{"compound": "YbVO3", "space_group": "Pnma", "method": "DFT-r2SCAN", "mean atomic volume [Å³/atom]": 11, "experimental value": "volume 10.99 Å³/atom (diffraction)"}
{"compound": "Sc2MoO6", "space_group": "P4_2/mnm, tetragonal", "method": "r2SCAN+rVV10", "mean atomic volume [Å³/atom]": 12}
{"compound": "Ca2Rh", "space_group": "Fm-3m, cubic", "method": "DFT-r2SCAN", "mean atomic volume [Å³/atom]": 27}
{"compound": "PtAsSe", "space_group": "Pbcn", "method": "HSE06+D3", "mean atomic volume [Å³/atom]": 21}
{"compound": "(H3O)UVO6", "space_group": "P21/c", "method": "r2SCAN+rVV10", "mean atomic volume [Å³/atom]": 11}
{"compound": "SrBi2O4", "space_group": "C2/m, monoclinic", "method": "DFT-r2SCAN", "mean atomic volume [Å³/atom]": 19}
{"compound": "Bi12NiTa3O28", "space_group": "P1, triclinic", "method": "HSEsol", "mean atomic volume [Å³/atom]": 14}
{"compound": "GaAsTe", "space_group": "Pnma, orthorhombic", "method": "vdW-DF3-opt2", "mean atomic volume [Å³/atom]": 27}
{"compound": "Pb5Bi4", "space_group": "P21/m", "method": "r2SCAN+rVV10", "mean atomic volume [Å³/atom]": 32}
{"compound": "NdCoH6", "space_group": "R-3m, rhombohedral", "method": "r2SCAN+rVV10", "mean atomic volume [Å³/atom]": 8}
{"compound": "Ni(C2H3N)2Br2·4H2O", "space_group": "P2_1/c, monoclinic", "method": "r2SCAN+rVV10", "mean atomic volume [Å³/atom]": 11, "experimental value": "volume 11.73 Å³/atom (153 K, diffraction)"}
{"compound": "Fe13Ir3", "space_group": "P4/mmm, tetragonal", "method": "DFT-r2SCAN", "mean atomic volume [Å³/atom]": 12}